Computed values

With r²SCAN+rVV10, we obtain for LiTl2CuTe2 [Ibam] an average volume per atom of 27.0 Å3/atom. With r²SCAN, we obtain for AgHg3SbO6 [R-3c] an average volume per atom of 15.4 Å3/atom. In experiments on it, the volume is 15.32 Å³/atom (293 K, diffraction). Calculations on CsEuZnS3 [Cmcm] with r²SCAN+rVV10 yield an average volume per atom of 27.7 Å3/atom. With r²SCAN, we obtain for Yb$_2$Pt [Pnma, orthorhombic] an average volume per atom of 24.4 Å3/atom. Calculations on Na$_2$TlPuBr$_6$ [R3, rhombohedral] with r²SCAN+rVV10 yield an average volume per atom of 33.0 Å3/atom. Calculations on Ca2AsP [P-6m2] with r²SCAN+rVV10 yield an average volume per atom of 25.0 Å3/atom. With r²SCAN, we obtain for Co4Ni7Ir [P-1] an average volume per atom of 11.0 Å3/atom. Calculations on CsNaCdSe$_2$ [I$\bar{4}$m2, tetragonal] with r²SCAN+rVV10 yield an average volume per atom of 30.0 Å3/atom. Calculations on Ba3Hf2VO9 [C2/m] with r²SCAN+U yield an average volume per atom of 13.8 Å3/atom. Calculations on CsTlGeSe$_2$S [P$\bar{1}$, triclinic] with r²SCAN+rVV10 yield an average volume per atom of 32.1 Å3/atom. Calculations on Ba8PtAu2 [C2/m] with r²SCAN yield an average volume per atom of 48.8 Å3/atom. Calculations on Rb$_2$In$_2$As$_2$O [C2/m, monoclinic] with r²SCAN+rVV10 yield an average volume per atom of 27.0 Å3/atom. Calculations on Li$_4$Fe$_3$AlO$_8$ [R$\bar{3}$m, rhombohedral] with r²SCAN+U yield an average volume per atom of 8.9 Å3/atom. Calculations on La2Pd4InGa3 [P-4m2] with r²SCAN yield an average volume per atom of 20.4 Å3/atom. With r²SCAN, we obtain for La$_5$MgIn$_3$ [P6$_3$/mcm, hexagonal] an average volume per atom of 32.0 Å3/atom. With r²SCAN, we obtain for TaNiIrZn [F$\bar{4}$3m, cubic] an average volume per atom of 14.1 Å3/atom.